DFT results

| formula | symmetry | functional | result | expt. |
|---|---|---|---|---|
| orthorhombic vanadium(III) oxychloride | Pmmn | r2SCAN+rVV10 | largest atomic moment 1.48 μB; magnetisation 0.00 T; lead of parallel spins over the best other order -19 meV per magnetic atom | ordered moment = 1.3 μB (for V, roughly, at 2 K, by neutron diffraction, on a powder) |
| UO2 | Cmc21 | r2SCAN+U | density 10.81 g/cm³ | UO2 (uraninite, cubic, Fm-3m): density = 10.969 g/cm³ (X-ray) |